compound & symmetry & case & method & result & experiment \\
\hline
SrRu2Si & P21/m & - & DFT-r2SCAN & density 5.76 g/cm^3; energy above the lowest-energy combination of other phases 89 meV/atom; cohesive energy (E_coh) 5.16 eV per atom; density of states at the Fermi energy 0.60 per eV per atom & - \\
strontium dicarbide (SrC₂) & P2/c, #13 & - & r2SCAN, harmonic & lowest zone-center optical phonon frequency from r2SCAN (imaginary modes shown as negative) 28 1/cm; ω_max(Γ) (r2SCAN, no LO-TO splitting) 1936 1/cm; lowest phonon frequency at cell-doubling wave vectors from r2SCAN (negative values denote imaginary modes) 13 1/cm; max. imag. phonon freq. (r2SCAN, listed as negative, 0 if none) 0 1/cm; highest frequency in the r²SCAN phonon dispersion 1990 1/cm; mean vibrational frequency from the r²SCAN functional 462 1/cm & SrC2 (I4/mmm): highest zone-centre phonon 1850 cm⁻¹ (powder) \\
Hg₂SnSe₂ & R3̄m, #166 & no spin & r2SCAN+rVV10 & ΔE_f -0.26 eV per atom & - \\
HgIn2Te3I2 & C2 & light: sun, lifetime: 1, gap: HSE06, bands: semilocal & HSE06, with r2SCAN's spin-orbit correction & theoretical band-gap energy (E_g) in the PV cell 1.66 eV & - \\
Co2B6O9ClF2(NO3) & R3 & - & r2SCAN+U+rVV10 & average volume per atom 10.3 Å³/atom & - \\
WMoB & P4/mbm, #127 & - & DFT-r2SCAN & density 13.18 g/cm^3; cohesive energy (E_coh) 6.90 eV per atom; density of states at the Fermi energy 0.62 per eV per atom & - \\
CuCoCr₂Te₆ & R3m, #160 & - & r2SCAN+rVV10 & ΔE_f -0.30 eV per atom & - \\
CaScAlSiO₆ & P2₁/c, #14 & - & diffusion Monte Carlo on cohesion (with LDA's fixed nodes) & atomisation energy per atom calculated with diffusion QMC 6.56 eV per atom & - \\